DFT results

1. orthorhombic Fe$_{4}$Co$_{3}$Ni [Pmm2, no. 25], (010)-plane biaxial strain: +2%, cell clamped out of plane: DFT (PBE) net magnetic moment μ 1.98 Bohr magnetons per atom
2. Lu6AuHg [Pm-3]: AM05 calculated electronic band gap 0.00 eV
3. monoclinic HgBe$_{3}$S$_{4}$ [Pm, no. 6], pressure: 4.5 GPa: HSE06@PBE calculated electronic band gap 2.82 eV
4. monoclinic CrMn$_{2}$As$_{3}$ [Pm, no. 6]: DFT (PBE) formation energy -0.23 eV atom⁻¹
5. orthorhombic GeSi$_{2}$ [Imma, no. 74]: Tersoff (force field) (remark: without LO-TO splitting) ω$_{max}$(Γ) 531 cm^-1
6. cubic perovskite RbPbCl$_{3}$, pressure: 0.5 GPa: HSE06@PBE calculated smallest valence-to-conduction band gap at the same k-point 2.521 eV
7. cubic Rb$_{2}$NaGdCl$_{6}$ [Fm$\bar{3}$m, no. 225]: PBE+U formation energy -2.48 eV atom⁻¹
8. brookite TiO$_{2}$, uniaxial strain ε = -1% along [001]: GFN1-xTB (tight binding) V/N 9.6 Å³ per atom [lab value: unstrained TiO2 (Pbca): volume = 10.72 Å³/atom (diffraction)]
9. monoclinic Sn$_{3}$GeO$_{8}$ [C2/m, no. 12]: PBE+rVV10L electron effective mass m* 0.17 m_e
10. rhombohedral BiFeO$_{3}$ [R3m, no. 160]: LAK density of states within about 0.2 eV of the Fermi energy 0.132 states/eV per atom, near-E$_{F}$ spin polarization -11.62 %, highest spin magnetic moment among all atomic sites 4.209 μB [lab value: BiFeO3 (R3c): ordered moment = 3.9 μB (for Fe, give or take 0.2, including the spin that spreads onto neighbouring oxygen, at 5 K, by inelastic neutron scattering, on a single crystal)]
11. WMo7Ir5Pt3 [Pm]: r2SCAN+rVV10 V/N 14.8 Å³ per atom
12. monoclinic ZrSnS$_{4}$ [C2/m, no. 12], at the lattice parameters of TiSnS$_{4}$: PBE+D3(BJ) mean NN distance 2.528 Å, Zr-site bond length averaged over the 6 nearest neighbours 2.544 Å
13. trigonal CuGaO$_{2}$ [P3m1, no. 156]: DFT (PBE) net magnetic moment μ 0.05 Bohr magnetons per atom
14. orthorhombic HfGeO$_{4}$ [Pmmm, no. 47], pressure: 5 GPa: MACE-MPA-0 (machine-learned potential) V/N 11.1 Å³ per atom [lab value: HfGeO4 (I41/a) at ambient pressure: volume = 10.34 Å³/atom (diffraction)]
15. rhombohedral LiScO$_{2}$ [R$\bar{3}$m, no. 166]: MACE-MPA-0 (machine-learned potential) V/N 10.4 Å³ per atom
16. monoclinic Ti$_{2}$ZrMoC$_{4}$ [C2/m, no. 12]: DFT (r2SCAN) V/N 10.9 Å³ per atom